We ran r2SCAN+U on Al2F9V (space group P-3m1, no. 164) and found that its formation energy is -3.63 eV/atom. We ran PBE on BeNi2Si (space group Fm-3m, no. 225) and found that its formation energy is -0.52 eV/atom. When BrCl2Fe (space group Pnnm, no. 58) is calculated with r2SCAN+U+rVV10, the formation energy is -0.87 eV/atom. We ran r2SCAN on Na4SiO4 (space group P-1) and found that its calculated least direct gap is 4.06 eV. We ran r2SCAN on CsTlCd2Br6 (space group P1) (no spin) and found that its calculated least direct gap is 3.63 eV. We ran r2SCAN+rVV10 on Al3O14Pb3SbSi2 (space group P321, no. 150) and found that its formation energy is -2.53 eV/atom. We ran HSE06 on CuI3Mg (space group C222, no. 21) and found that its calculated band gap is 3.51 eV. When Ga2MnRu (space group Fm-3m, no. 225) is calculated with r2SCAN, the density is 8.90 g/cm³, the cohesive energy is 4.08 eV/atom and the states at Fermi level is 0.46 per eV per atom. When CoLa2O6V (space group P-1, no. 2) is calculated with r2SCAN+U, the density is 6.65 g/cm³ and the energy above competing phases is 4 meV/atom. When lithium tungstate (Li2WO4) (space group Fd-3m, no. 227) is calculated with r2SCANh, the calculated least direct gap is 6.22 eV, the calculated band gap with spin-orbit coupling is 6.15 eV, the density is 5.81 g/cm³ and the energy above competing phases is 22 meV/atom. Experimentally, Li2WO4 (R-3) has an optical gap of 4.1 eV (direct-transition Tauc fit, Kubelka-Munk Tauc plot). When Ni5Np (space group P6/mmm, no. 191) is calculated with r2SCAN, the magnetic moment is 0.30 μB/atom. When I-copper tungsten sulfide is calculated with DD-r2SCANH with spin-orbit coupling, the calculated band gap is 2.79 eV. In the lab, it shows an optical gap of 2.1 eV (roughly, at an unstated temperature, by diffuse reflectance, on a powder).